We ran LDA on litharge-type SnO (+2% biaxial strain in the (001) plane, other dimensions held) and found that its softest optical mode frequency at q = 0 (negative if unstable) is 108.1 1/cm.
When Y$_{3}$GeN$_{3}$O$_{2}$ [Fmm2, no. 42] is calculated with MACE-MPA-0 (machine-learned potential), the softest optical mode frequency at q = 0 (negative if unstable) is -67.65 1/cm.
When HfV$_{2}$O$_{6}$ [C222, no. 21] (-3% biaxial strain in the (100) plane) is calculated with PBE, the magnetic moment is 0.2 μB per atom.
When Ta$_{3}$FeS$_{6}$ [P6$_{3}$22, no. 182] (spins alternating (0001) planes) is calculated with PBE, the atomic volume is 17 Å^3/atom.
We ran PBE+D3 on GaAl$_{3}$O$_{6}$ [R3, no. 146] (+2.4% biaxial strain in the (0001) plane) and found that its reciprocal of the direction-averaged inverse hole effective mass is 0.971 m0.
When Au$_{3}$Ag$_{3}$Sn$_{2}$ [Amm2, no. 38] is calculated with PBE (remark: doubtful), the electronic density of states near the Fermi level (within about 0.2 eV) is 0.307 states/eV per atom.
When Rb$_{3}$Na$_{2}$Br$_{5}$ [I4/mmm, no. 139] (at 2 GPa) is calculated with SevenNet-l3i5 (machine-learned potential), the atomic volume is 34 Å^3/atom.
When Co$_{3}$Fe [P$\bar{3}$m1, no. 164] is calculated with PBE, the atomic volume is 11 Å^3/atom.
When cubic SnP is calculated with PW91 (remark: without LO-TO splitting), the ω$_{max}$(Γ) is 114 1/cm.
We ran GLLB-SC on W$_{3}$MoO$_{12}$ [I4mm, no. 107] and found that its theoretical bandgap energy is 1.8 eV.
We ran PBE+D3(BJ) on AlB5N3P3 [Amm2] (at 1.5 GPa) and found that its atomic volume is 11 Å^3/atom.
When a sheet of W2Mo2Se3STe4 (+1.5% biaxial strain in its plane) is calculated with HSE06@PBE (remark: doubtful), the EA is 4.1 eV.
When CsCl-type InSe is calculated with revTPSS, the Fermi velocity averaged over the Fermi surface is 8.890 10⁵ m/s.
When GaAl$_{2}$N$_{3}$ [Cm, no. 8] is calculated with PBEsol, the theoretical bandgap energy is 3.2 eV. When GaAl2N3 (alloy, P63mc) is measured, the band gap is 4.87 eV (film, optical transmittance and reflectance).
When CrWN$_{2}$ [P$\bar{6}$2m, no. 189] is calculated with PBEsol, the magnetic moment is 0.4 μB per atom.
We ran PBEsol on ThCo$_{2}$H$_{2}$ [P6/mmm, no. 191] and found that its K$_{0}$ is 161 GPa.
We ran PBE on Al4GaP4Sb [Cm] (-1.5% biaxial strain in the (001) plane) and found that its electron effective mass is 0.36 m0.
When CsLiTa$_{2}$O$_{6}$ [Pmm2, no. 25] is calculated with r2SCAN+rVV10 (remark: doubtful: it includes the strain energy of another functional's geometry), the enthalpy of formation is -2.8 eV/atom.
When YScAlN3 [P3m1] is calculated with HSE06, the theoretical bandgap energy is 1.3 eV.
We ran PBE on NaNbO3 [Pm-3m] and found that its D$_{calc}$ is 4.337 g/cm^3, its mean nearest-neighbour distance is 2.151 Å, its lattice constant a is 3.974 Å and its closest interatomic contact involving niobium is 1.987 Å. Measurements on it find a = 3.93 Å (phase I, cubic, approximate, high-temperature phase). Measurements on NaNbO3 (orthorhombic, Pbcm) find a density of 4.55 g/cm³.
When ZnSnS2 [R3m] is calculated with optB86b-vdW+U, the electron effective mass is 0.43 m0.
We ran PBEsol on Pd$_{3}$Au$_{3}$Sn$_{2}$ [Pmm2, no. 25] and found that its atomic volume is 17 Å^3/atom.
When CoPtNi$_{2}$ [C2/m, no. 12] is calculated with optB86b-vdW, the electronic density of states near the Fermi level (within about 0.2 eV) is 1.311 states/eV per atom, the Fermi velocity averaged over the Fermi surface is 2.487 10⁵ m/s, the spin polarisation of the electronic states near the Fermi level is -72.08 % and the max. atomic spin moment m$_{s}$ is 1.728 Bohr magnetons.
We ran MS2 on Ir$_{2}$B$_{3}$ [C2/m, no. 12] and found that its electronic density of states near the Fermi level (within about 0.2 eV) is 0.304 states/eV per atom.
When a sheet of Tl2ClI (+3% biaxial strain in its plane) is calculated with rSCAN (remark: doubtful), the EA is 2.8 eV.
We ran r²SCAN on chalcopyrite BeSiN$_{2}$ (-1.2% uniaxial strain along [001]) and found that its atomic volume is 8 Å^3/atom. Experiment gives unstrained BeSiN2 (Pna21) a volume of 8.36 Å³/atom (diffraction).
When CaPb$_{2}$Zr$_{3}$O$_{9}$ [Amm2, no. 38] is calculated with PBEsol, the atomic volume is 14 Å^3/atom.
We ran PBE on ErNiSi3 [Cmmm] (remark: 4f levels left out) and found that its theoretical k-mesh bandgap (can be wider than the actual bandgap, values under 0.1 eV given as 0) is 0.00 eV.
When Tl$_{3}$AsSe$_{2}$S [Cm, no. 8] (+1.6% uniaxial strain along [001], other dimensions held) is calculated with PBE, the reciprocal of the direction-averaged inverse hole effective mass is 0.487 m0, the strain energy is 0.517 meV atom⁻¹ and the uniaxial tensile stress (negative in compression) is 0.332 GPa.
We ran PET-OMat-S (machine-learned potential) on Ni$_{3}$GeSi$_{2}$ [P2$_{1}$/m, no. 11] and found that its softest optical mode frequency at q = 0 (negative if unstable) is 106.6 1/cm.
We ran PET-OMAD-S (machine-learned potential) on PtHgSeTe [P4/mmm, no. 123] and found that its softest optical mode frequency at q = 0 (negative if unstable) is 23.20 1/cm.
We ran PBE on InGa$_{2}$AlO$_{6}$ [R3, no. 146] (+2% uniaxial strain along [0001], other dimensions held) and found that its theoretical bandgap energy is 2.3 eV.